First-principles data

In the lab, unstrained GeO2 (rutile, P42/mnm) shows a band gap of 4.68 eV (10 K, optical absorption). r²SCANh gives α-PbO2-type germanium(IV) oxide (Pbcn) (biaxially strained by -2% in the (010) plane) a computed energy band gap of 4.1 eV. HLE17 gives Ga₂Al₃AsSb₄ (Cm) (+1% uniaxial strain parallel to [010]) a harmonic average of the effective mass of holes over crystal directions of 0.147 m_0. DFT (r2SCAN) predicts that sodium hydroselenide (P2₁/m) (+1.5% shear deformation between [001] and [010]) has a strain energy per atom of 0.084 meV per atom and a shear component of the stress tensor of 0.100 GPa. DFT (r2SCAN) gives TaFeGa₅ (P4/mmm) (biaxially strained by -0.75% in the (001) plane) a length of lattice vector a of 4.008 angstrom, a lattice parameter c of 6.555 angstrom, a theoretical density of 9.234 g/cm³, an average nearest-neighbour interatomic distance of 2.510 angstrom, a smallest first-neighbour distance of tantalum of 2.816 angstrom and a longest Ta bond length in the first coordination shell of 2.834 angstrom. PET-OMat-S (machine-learned potential) gives In₄P₂BiSb (Pmm2) a lowest zone-center optical phonon frequency (negative if imaginary) of 32.29 cm⁻¹. AM05 gives PdNi2AsTe (P21/m) a density of states within about 0.2 eV of the Fermi energy of 0.684 states/eV per atom. DFT (PBEsol) gives YTaN2O (P21/c) a Θ_D (elastic) of 489.2 K. hybrid DFT (HSE06) predicts that Ta₄IrCu₃ (Pmmm) (+0.75% uniaxial strain parallel to [010]) has a density of states within about 0.2 eV of the Fermi energy of 0.621 states/eV per atom, a strain energy per atom of 0.190 meV per atom and an axial stress under uniaxial loading (tensile positive) of 0.668 GPa. DFT (PBEsol) gives In₄NPAs₂ (P-4m2) (remark: without LO-TO splitting) a highest optical phonon frequency at Γ of 379 cm⁻¹. DFT (PBEsol) gives Mo8Ni (I4/mmm) a compression modulus of 267 GPa. r²SCAN-L gives Ba₃Y₂MoO₉ (P-3m1) (remark: doubtful) a m_e* of 1.04 m_0. optB88-vdW predicts that ordered Ba₀.₇₅Ca₀.₂₅S (I4/mmm) (remark: doubtful: it includes the strain energy of another functional's geometry) has an energy per atom referenced to the P4/mmm atomic arrangement of -4.966 meV per atom. r²SCAN+rVV10 gives LuGeTeO₆ (P312) (lattice fixed to that of LaGeTeO₆) (remark: doubtful: the average over energy may be far from the value at the Fermi level itself, and can even change the other way) a density of states within about 0.2 eV of the Fermi energy of 0.503 states/eV per atom. PET-MAD-S 1.6 (machine-learned potential) predicts that Sr₂Zn₃Ga₄Pb (P-4m2) (+0.8% uniaxial strain parallel to [110]) has a strain energy per atom of 0.266 meV per atom and an axial stress under uniaxial loading (tensile positive) of 0.495 GPa. PBEsol+DMFT predicts that CsCrSO₆ (P312) (lattice fixed to that of CsMoSO₆) has a computed energy band gap of 0.0 eV. DFT (r2SCAN) gives Ca₃ScAu₄ (P4/mmm) (biaxially strained by -1.5% in the (001) plane) (remark: doubtful) a strain energy per atom of 2.712 meV per atom.